Simulation summary

r2SCAN gives stannite-type CdCu2SiTe4 (remark: without LO-TO splitting) a highest zone-center phonon frequency of 350 cm-1.
HSE06 gives Ba2LaO6Ta (R-3) (+2.4% equibiaxial strain in (10-10)) (remark: without LO-TO splitting) a highest zone-center phonon frequency of 776 cm-1.
LDA predicts that MgNi2Zr (P4/mmm) (remark: without LO-TO splitting) has a highest zone-center phonon frequency of 302 cm-1.
HSE06 predicts that Al2Ti (Cmmm) (-2% equibiaxial strain in (100)) (remark: without LO-TO splitting) has a highest zone-center phonon frequency of 378 cm-1.
HSE06 predicts that ordered ZnS0.5Se0.25Te0.25 (Amm2) (remark: without LO-TO splitting) has a highest zone-center phonon frequency of 289 cm-1.
PBEsol gives CaCuSn (P4/nmm) (remark: without LO-TO splitting) a highest zone-center phonon frequency of 198 cm-1.
r2SCAN gives FeGaInMn (Pmmm) (-1% equibiaxial strain in (010)) (remark: without LO-TO splitting) a highest zone-center phonon frequency of 229 cm-1.
PBEsol predicts that B3 beryllium telluride (uniaxial [110] strain of -0.75%) (remark: without LO-TO splitting) has a highest zone-center phonon frequency of 478 cm-1. As measured, BeTe (F-43m) has a highest zone-centre phonon of 461 cm⁻¹ (film, Raman scattering).